L21 Co<sub>2</sub>MnGa by GGA-PBEsol → volume 11.2 Å³ per atom
ordered In<sub>0.5</sub>Al<sub>1.5</sub>NP (#6) by PET-MAD-S 1.6 (machine-learned potential) → volume 16.2 Å³ per atom
Ni<sub>2</sub>AlAs (#26) by GGA-PBE → volume 13.6 Å³ per atom
Fe<sub>4</sub>Pt<sub>5</sub>Ni<sub>7</sub> (#35) by GGA-PBEsol → volume 12.3 Å³ per atom
SnSb (#71) by DFT-LDA → volume 27.5 Å³ per atom; vs expt.: SnSb (Fm-3m): volume 28.79 Å³/atom (diffraction)
ordered In<sub>0.4</sub>Al<sub>0.6</sub>P<sub>0.8</sub>As<sub>0.2</sub> (#160) by GGA-PBEsol → volume 22.8 Å³ per atom
Pd<sub>2</sub>Ni<sub>3</sub> (#12) by MACE-MPA-0 (machine-learned potential) → volume 12.8 Å³ per atom
Cu4Cd2Sn2Te7S (Cm) by GGA-PBEsol → volume 28.3 Å³ per atom
Pb2SSe (R-3m) by PET-MAD-S 1.6 (machine-learned potential) → volume 28.1 Å³ per atom
ZrOSe (#198) by r²SCAN → volume 16.6 Å³ per atom
SnGe2N4 (P21/m) by GGA-PBE → volume 14.2 Å³ per atom
LiAlS2 (P3m1) by GGA-PBEsol → volume 19.7 Å³ per atom
TiCo<sub>2</sub>Al<sub>2</sub> (#107) by MACE-MPA-0 (machine-learned potential) → volume 13.0 Å³ per atom
Ta3TiZn2Si2 (Fmm2) by AM05 → volume 15.0 Å³ per atom
ordered CuTe<sub>0.5</sub>Se<sub>0.5</sub> (#187) by GGA-PBE → volume 19.1 Å³ per atom
sphalerite-type CdSe by r²SCAN → volume 28.8 Å³ per atom; vs expt.: CdSe (P63mc): volume 28.05 Å³/atom (diffraction)